Calculated properties

| Crystal | Space group | Case | Functional | Remark | Electron affinity [eV] | lab value |
|---|---|---|---|---|---|---|
| chalcopyrite cadmium germanium diarsenide | - | (110)-oriented surface, 16.8 Å thick film | GGA-PBEsol | - | 4.42 | - |
| indium monoarsenide (InAs) | - | (110) thin film, approx. thickness 9 Å, P instead of the outermost As | GGA-PBEsol | - | 4.23 | - |
| m-zirconium(IV) oxide | - | (001)-oriented surface, 10.4 Å thick film | r²SCAN | - | 3.31 | ZrO2 (phase not stated): electron affinity = 2.5 eV |
| alpha-quartz SiO2 | P3221 | (0001) surface, 5.5 Å film | DFT-LDA | - | 5.18 | SiO2 (phase not stated): electron affinity = 0.9 eV |
| molybdomenite (lead(II) selenite) | - | (001)-oriented surface, 19.2 Å thick film | HSE06@PBE | doubtful: the cells may differ in a second way, such as a distortion that only some of them made, so their differences needn't come from the stated change | 2.33 | - |
| Si3H | - | 2D sheet, Br substitution at the outermost H sites | HSE | - | 4.23 | - |
| monoclinic CdBiO2Cl | P21/m | 2D sheet, layer count 2 | PBE+D3 | - | 3.77 | - |
| monoclinic Sb2SSeTe | P21/m | 2D sheet, layer count 2 | PBE+D3 | - | 4.36 | - |
| tetragonal calcium chromate(VI) (CaCrO4) | I41/amd | (110)-oriented surface, 5.2 Å thick film | GGA-PBE | doubtful | 4.94 | - |
| trigonal Cd3S2Se | P3m1 | (11-20)-oriented surface, 6.4 Å thick film | revPBE | - | 3.88 | - |
| cubic carbon (C) | Fd-3m | (111)-oriented surface, H-terminated 18.6 Å slab | MS2 | - | 0.62 | - |
| SnGe | F-43m | (110) surface, 11.0 Å film, hydrogen-capped | AM05 | - | 3.98 | - |
| rhombohedral CaPbS2 | R-3m | (11-20)-oriented surface, 4.1 Å thick film | HSE06@PBE | - | 2.12 | - |
| gallium monoselenide (GaSe) | - | 2D sheet | PBE+D3 | - | 3.76 | - |
| 3R-MoSSe | R3m | sheet, 3 layers | GGA-PBE | doubtful | 3.51 | - |
| orthorhombic Si2CGe | Pmn21 | (100)-oriented surface, 8.4 Å thick film | GGA-PBEsol | - | 4.56 | - |
| Sn2RhVTe6 | - | 2D sheet | r²SCAN | - | 4.82 | - |
| YScN2 | - | (100) thin film, film thickness ~8 Å, {110}-oriented with respect to the parent cubic axes, La in place of the outermost Y | HSE | - | 2.26 | - |
| delafossite silver indium oxide | - | (11-20)-oriented surface, 9.8 Å thick film | r²SCAN | - | 4.39 | - |
| gallium monosulfide (GaS) | - | 2D sheet | PBE+D3 | - | 3.99 | - |
| CdZnS2 | R3m | (11-20) surface, 9.8 Å film | GGA-PBEsol | - | 4.12 | - |
| orthorhombic germanium(II) sulfide | - | 2D sheet, layer count 2 | optB86b-vdW | - | 3.65 | GeS (Pnma): electron affinity = 4.11 eV (photoemission ionisation energy minus band gap) |
| orthorhombic ordered Mg0.5Zn0.5O | Pmmn | (010)-oriented surface, 6.4 Å thick film | revPBE+D3(BJ) | - | 2.78 | - |
| trigonal zinc tin nitride (ZnSnN2) | P3m1 | (11-20)-oriented surface, 6.8 Å thick film | DFT-LDA | - | 5.36 | - |